Computed values

WB2S4 [P3m1] | r2SCAN+rVV10 | mean atomic volume: 15.6 Å³ per atom
LiInHfZrS6 [C2] | r2SCAN+rVV10 | mean atomic volume: 21.6 Å³ per atom
Th3Si4 [Immm] | r²SCAN | mean atomic volume: 22.6 Å³ per atom
TlBiS2 (thallium bismuth sulfide) [P6_3/mmc] | r²SCAN | mean atomic volume: 27.3 Å³ per atom [observed: TlBiS2 (R-3m): volume = 26.59 Å³/atom (295 K, diffraction)]